Formula, Symmetry, System, Theory, Remark, Result, lab value
hcp Ni, -, -, revPBE, -, density of states N(E) averaged over approximately E_F ± 0.2 eV 2.117 states/eV per atom; mean magnitude of the group velocity on the Fermi surface 2.022 10⁵ m/s; spin polarization near E_F -83.94 %; largest single-site spin moment (m_max) 0.627 μ_B, "Ni (Fm-3m): ordered moment = 0.6 μB (for Ni, reduced to saturation at 0 K)"
WMoO6, -, "2D form, strained +2% along both in-plane axes", PBEsol, doubtful, electron affinity 7.48 eV, -
kochkarite (PbBi4Te7), No. 164, +1.5% (0001) biaxial strain, GFN1-xTB (tight binding), -, mean atomic volume 30.5 A^3/atom, -
NbMoSe3Te, No. 156, -0.8% (0001) biaxial strain, LDA, -, density of states N(E) averaged over approximately E_F ± 0.2 eV 0.724 states/eV per atom; strain energy per atom 1.888 meV per atom; direction-averaged in-plane stress σ_ip (positive for tension) -1.477 GPa, -
RbCuAlN2, No. 115, +0.5% (001) biaxial strain, PBEsol, -, mean atomic volume 16.6 A^3/atom, -
InAlPSb, No. 156, -1.6% (10-10) biaxial strain, SevenNet-l3i5 (machine-learned potential), -, strain energy per atom 3.744 meV per atom; direction-averaged in-plane stress σ_ip (positive for tension) -1.349 GPa, -
Bi2O2Se, No. 139, shear strain of +4.5% between the [100] and [001] directions, PBE, -, mean nearest-neighbor separation 2.490 angstrom; shortest Se nearest-neighbour distance 3.222 angstrom; distance from selenium to the furthest atom in its first coordination sphere 3.926 angstrom, -
NaBS2, No. 160, -, SCAN, doubtful, orientationally averaged effective hole mass (harmonic average) 0.800 mₑ, -
ScIn3B3, No. 160, "(0001) in-plane biaxial strain of +4.5%, no out-of-plane cell relaxation", revPBE, -, density of states N(E) averaged over approximately E_F ± 0.2 eV 0.410 states/eV per atom, -
SrCaCd4Bi4, No. 10, -, PBEsol, -, shortest Bi nearest-neighbour distance 2.941 angstrom; distance from bismuth to the furthest atom in its first coordination sphere 3.371 angstrom, -
h-WO3, No. 191, -, TPSS, doubtful: it includes the strain energy of another functional's geometry, energy difference ΔE with respect to the P21/c phase 20.11 meV per atom, -
Mn2Co3Ni3, Pmm2, +2.25% shear strain between [100] and [001], MEAM (force field), -, strain energy per atom 1.565 meV per atom; tangential stress 1.982 GPa, -
CdAl, R-3m, on the lattice of MgAl, PBE, -, mean nearest-neighbor separation 3.010 angstrom; mean distance between the cadmium site and the 12 closest atoms 3.020 angstrom, -
GeO2, No. 225, -, TPSS, doubtful: it includes the strain energy of another functional's geometry, formation energy -1.07 eV atom⁻¹, GeO2 (phase not stated): formation enthalpy = -580 kJ/mol (298 K)
LaLuAl2O6, P-3m1, at 6 GPa, LDA, -, computed energy band gap 3.40 eV, -
LaNi4Sn2, No. 140, -, PBE, -, net magnetic moment μ 0.00 μB per atom, -